DFT results

We ran HSE06 hybrid DFT on MgNiO2 in R-3m and found that its theoretical band gap is 5.15 eV.
We ran HSE06 hybrid DFT on P12 S5 Sn5 in Pm, #6 and found that its theoretical band gap is 0.89 eV.
When Al3 Cr3 Cu2 Mn2 Si8 in P4/mmm, #123 is calculated with r2SCAN meta-GGA, the theoretical band gap is 0.00 eV.
We ran HSE06 hybrid DFT on Lu2ZnS4 in Fd-3m and found that its theoretical band gap is 1.65 eV. Experiment gives Lu2ZnS4 (olivine type, Pnma) a band gap of 3.7 eV.
When Ca4SnO6 in R-3c is calculated with HSE06 hybrid DFT, the theoretical band gap is 5.18 eV.
We ran r2SCAN meta-GGA on Ba6 Br1 N1 Sn2 in P2₁/c, #14 and found that its theoretical band gap is 0.82 eV.
When distrontium stannate in P-62m, #189 is calculated with HSE06 hybrid DFT, the theoretical band gap is 4.05 eV. When Sr2SnO4 (Cmce) is measured, the optical gap is 4.6 eV (roughly, at an unstated temperature, by optical absorption).
When Cu1 P3 Si2 in P3₁, #144 is calculated with DD-r²SCANH with spin-orbit coupling, the theoretical band gap is 0.71 eV.
We ran HSE06 hybrid DFT on intermetallic MgPtBe₄ in F-43m, #216 and found that its theoretical band gap is 0.56 eV.
We ran r2SCAN meta-GGA on L12 MnNi3 in Pm-3m and found that its theoretical band gap is 0.00 eV. Experimentally, it has a band gap of 0 eV (ordered fcc, metallic, no gap).
We ran HSE06 hybrid DFT on zinc gallium tin arsenide (ZnGaSnAs₃) in C222₁, #20 and found that its theoretical band gap is 0.89 eV.
When titanium(IV) oxide-II in Pbcn, #60 is calculated with HSE06 hybrid DFT, the theoretical band gap is 4.21 eV. When TiO2 (Pbcn) is measured, the band gap is 3.18 eV (powder, nanostructure, valence-loss EELS and UV-VIS diffuse reflectance).
We ran r²SCANh on SrGa2As2O in R3m and found that its theoretical band gap is 1.89 eV.
When cesium silver indium telluride (CsAgIn₂Te₄) in C2/c, #15 is calculated with HSE06 hybrid DFT, the theoretical band gap is 1.59 eV.
We ran HSE06 hybrid DFT on Te7S in P3221 and found that its theoretical band gap is 0.68 eV.
We ran HSE06 hybrid DFT on hafnium monosulfide in P6₃/mmc, #194 and found that its theoretical band gap is 0.00 eV.